Calculated properties

## cubic Pd2LiSb (Fm-3m), neutral lithium-on-antimony antisite (Li_Sb), pure-element reservoirs, 32-atom supercell
DFT (r2SCAN) results
remark: doubtful: it includes the strain energy of another functional's geometry
formation energy E_f: 0.8 eV

## trigonal TiSiC2 (P3m1)
DFT (PBEsol) results
formation enthalpy: -0.1 eV atom⁻¹

## m-HfO2, (001) face, 10.5 Å thick layer
DFT (PBE) results
remark: doubtful: a label or description may not fit the structure that was computed
calculated band-gap energy: 4.3 eV
measured: bulk HfO2 (monoclinic, P21/c): band gap 5.7 eV

## monoclinic ReNa5O6 (C2/m)
DFT (PBE) results
calculated largest E_g near the Fermi energy: 2.425 eV
calculated energy gap between occupied and unoccupied states: 2.425 eV

## TaW2 (Fmmm), neutral Ta vacancy, under -1.2% of biaxial strain in the (001) plane ({110} on the underlying cubic axes), 36-atom cell, Ta-rich
DFT (PBE) results
formation energy E_f: 3.6 eV

## 3C-GaP
DFT (LDA) results
unit cell dimension a: 5.395 angstrom
measured: a = 5.447 Å (cubic, 77 K)

## MgZnIn4O8 (F-43m)
MACE-MPA-0 (machine-learned potential) results
bulk modulus K: 130 GPa

## monoclinic TaYO4 (P21)
DFT (PBEsol) results
directional harmonic mean hole mass ⟨1/m_h*⟩⁻¹: 1.880 m₀

## pyrite-type PdSe2, (110) face, 4.4 Å thick layer
DFT (PBE) results
E_vac − E_F: 4.9 eV
measured: PdSe2 (puckered pentagonal layered, Pbca): work function 4.88 eV (film, 20 layers, Kelvin probe force microscopy)

## HfZrSn3S5Se5 (P3m1)
PET-OMat-S+D3(BJ) (machine-learned potential) results
cell volume per atom: 24 Å3/atom

## trigonal GaIn2As3 (P3m1), (11-20) face, 8.4 Å thick layer
DFT (PBEsol) results
surface energy per unit area: 0.5 J/m^2

## rhombohedral GaAlF6 (R-3), neutral gallium self-interstitial (Ga_i), 32-atom simulation cell
DFT (PBE) results
largest displacement of a host atom: 0.207 angstrom

## Ga4AlSb5 (Imm2)
DFT (PBE) results
formation enthalpy: -0.2 eV atom⁻¹

## Te, (0001)-oriented slab, t ≈ 14 Å, outermost Te atoms replaced with S
HSEsol results
calculated band-gap energy: 0.0 eV

## rhombohedral In2TeSe (R3m), 2D sheet, 3-layer
PBE+D3(BJ) results
remark: doubtful
valence band maximum below the vacuum level: 5.0 eV

## trigonal CdMgTe2 (P3m1), substitutional bismuth on the tellurium site (Bi_Te) (next to 3 Cd and 1 Mg), 1-in-18 replacement
PET-OMat-S (machine-learned potential) results
ΔE_sub: 1.7 eV

## rhombohedral In3LuGa4O12 (R3)
DFT (PBEsol) results
formation enthalpy: -1.9 eV atom⁻¹

## alpha-Fe, (111) face, 5.6 Å thick layer
RPBE results
electronic density of states near the Fermi level (within about 0.2 eV): 1.484 states/eV per atom
near-E_F spin polarization: 0.49 %
maximum local spin moment: 2.707 Bohr magnetons

## orthorhombic PdIrSi2 (Pmn21), (100) face, 8.7 Å thick layer
DFT (PBE) results
remark: doubtful: it includes the strain energy of another functional's geometry
surface energy per unit area: 2.0 J/m^2

## rhombohedral ZnMg6S7 (R-3m), neutral vacant sulfur site (Va_S) (site 3 of 4), 42-atom simulation cell
DFT (PBE) results
calculated largest E_g near the Fermi energy: 0.756 eV
calculated energy gap between occupied and unoccupied states: 0.500 eV

## AgSb2AlTe5 (P3m1), Sn substituting for Al, 1 in 4
DFT (r2SCAN) results
remark: doubtful: it includes the strain energy of another functional's geometry
ΔE_sub: 0.4 eV

## orthorhombic Pt2GeSi (Pmma), (100) face, 7.3 Å thick layer
DFT (LDA) results
E_vac − E_F: 5.2 eV

## orthorhombic WZrO4 (F222)
DFT (r2SCAN) results
electronic density of states near the Fermi level (within about 0.4 eV): 0.446 states/eV per atom

## 2H-SiC, neutral vacant silicon site (Va_Si), 48-atom simulation cell
DFT (LDA) results
M_tot per cell: 2 Bohr magnetons
maximum local spin moment: 0.145 Bohr magnetons